DFT results

- MgGeN$_2$ [P3m1], +2% biaxial strain in the (0001) plane: PET-OMAD-S (machine-learned potential) total energy per atom referenced to zero strain 8.581 meV per atom, mean in-plane stress σ$_∥$ (positive = tensile) 5.484 GPa
- thallium vanadium oxide (Tl$_4$V$_2$O$_7$) [P-3m1]: GGA-PBE calculated direct band gap 2.623 eV
- NaGdO2 [I41/amd]: r²SCAN V/N 14.2 Å3/atom; vs observed: volume = 14.28 Å³/atom (diffraction)
- calcium zinc oxide (CaZn$_3$O$_4$) [Amm2], +1% biaxial strain in the (010) plane: LDA (remark: doubtful) direction-averaged hole mass m$_h$ (harmonic mean) 0.737 m_e